Computed values

Measurements on unstrained Ru (P63/mmc) find a volume of 13.57 Å³/atom (diffraction). EAM (force field) predicts that hcp Ru (P63/mmc) (-2.4% biaxial strain in the (11-20) plane) has a volume of 13.3 Å3/atom.
In experiments on ScAg (Pm-3m), the volume is 19.86 Å³/atom (diffraction). PET-MAD-S 1.6 (machine-learned potential) predicts that B2 ScAg (Pm-3m) has a volume of 20.0 Å3/atom.
DFT (PBEsol) gives GaHfN2F (P-6m2) a volume of 12.0 Å3/atom.
PET-OMat-S (machine-learned potential) predicts that Ge1 Hf1 O8 Zr2 (Pmm2) has a volume of 11.3 Å3/atom.
MEAM (force field) gives CrFe2 (Fmmm) (remark: not the ground state) a volume of 11.8 Å3/atom.
In the lab, Si (Fd-3m) shows a volume of 20.02 Å³/atom (diffraction). DFT (PBEsol) predicts that diamond cubic Si (Fd-3m) has a volume of 20.1 Å3/atom.
MACE-MPA-0 (machine-learned potential) gives Mg1 O2 (R-3m) a volume of 10.5 Å3/atom.
MACE-MPA-0 (machine-learned potential) gives BaSrPb2O6 (Fm-3m) a volume of 16.1 Å3/atom.
PET-MAD-S 1.6 (machine-learned potential) gives Zn4PtSeTe4 (P4mm) a volume of 24.1 Å3/atom.
rVV10 predicts that Cl1 Sb1 Sn1 (P3m1) (under 6 GPa pressure) has a volume of 27.4 Å3/atom.
LAK gives C1 In1 V2 (P6$_{3}$/mmc) a volume of 13.7 Å3/atom.
PBE+D3 predicts that Cd1 S2 Te2 Zn3 (Cmm2) (biaxially strained by +2% in the (010) plane) has a volume of 26.4 Å3/atom.
PET-OMat-S (machine-learned potential) gives C3 Mo1 Ta2 (C2/m) (under uniaxial strain of +1.5% in the [001] direction) a volume of 11.0 Å3/atom.
SevenNet-0+D3(BJ) (machine-learned potential) predicts that ordered Na$_{0.25}$Li$_{0.75}$H (Pmmm) (biaxially strained by +0.75% in the (100) plane) has a volume of 8.7 Å3/atom.
PET-OMAD-S+D3(BJ) (machine-learned potential) predicts that Cd2 Hg1 S4 Zn1 (P3m1) (P3m1-ordered, unlike-pair fraction 10%) has a volume of 22.8 Å3/atom.
r2SCAN meta-GGA predicts that In2B3N5 (Imm2) has a volume of 9.0 Å3/atom.
DFT (PBEsol) predicts that C1 Ge1 Si2 (R3m) has a volume of 14.8 Å3/atom.
DFT (PBE) predicts that C3 Si7 (R3m) (biaxially strained by -0.75% in the (0001) plane) has a volume of 13.3 Å3/atom.
PET-OMat-S (machine-learned potential) predicts that Mn1 S4 Sr2 (I4/mmm) (biaxially strained by +1.2% in the (001) plane) has a volume of 23.3 Å3/atom.
GFN1-xTB (tight binding) predicts that Ga5P4As (Imm2) has a volume of 22.8 Å3/atom.
PET-OMat-S (machine-learned potential) gives Ni1 W1 (P4/mmm) (biaxially strained by -3.6% in the (001) plane) a volume of 13.1 Å3/atom.
DFT (PBEsol) predicts that Pb1 S1 Se1 Sn1 (C2) has a volume of 26.0 Å3/atom.
rev-vdW-DF2 predicts that Pt1 Se6 Sn1 Zr1 (R3) (biaxially strained by +0.8% in the (0001) plane) has a volume of 25.0 Å3/atom.
DFT (PBE) gives normal spinel CuGa$_{2}$O$_{4}$ a volume of 10.7 Å3/atom.